Computed values

We ran LAK on lithium beryllium phosphide (LiBeP) [P4/nmm, no. 129] and found that its calculated density is 1.98 g/cm³ and its formation energy with respect to competing phases is -119 meV/atom. Measurements on LiBeP (P4/nmm) find a density of 1.98 g/cm³ (anti-PbFCl type). When the Mn-Be compound Mn2Be [I4/mcm, no. 140] is calculated with r2SCAN meta-GGA, the formation energy from the elements is -0.1 eV per atom. When potassium silver bismuth oxide (KAgBi2O4) [P-1, no. 2] is calculated with r2SCAN meta-GGA, the formation energy from the elements is -1.1 eV per atom. We ran r2SCAN meta-GGA on the Li-Tl compound LiTl2 [P6_3/mcm, no. 193] (non-spin-polarized) and found that its formation energy from the elements is -0.1 eV per atom. When barium lanthanum tantalum oxide (Ba2LaTaO6) [I4/m, no. 87] is calculated with HSE06 hybrid DFT, the magnetic moment is 0.0 μB per atom. When Mg(OH)2 [Cmc21] is calculated with r2SCAN+rVV10, the V/N is 8 Å3/atom. Measurements on Mg(OH)2 (P-3m1) find a volume of 8.15 Å³/atom (diffraction). We ran r2SCAN meta-GGA on Gd(TeO3)F [P2_1/m, no. 11] and found that its formation energy from the elements is -2.6 eV per atom. When BaCuSb [P63/mmc] is calculated with r2SCAN meta-GGA, the calculated density is 6.11 g/cm³, the formation energy with respect to competing phases is -19 meV/atom and the cohesive energy is 3.67 eV per atom.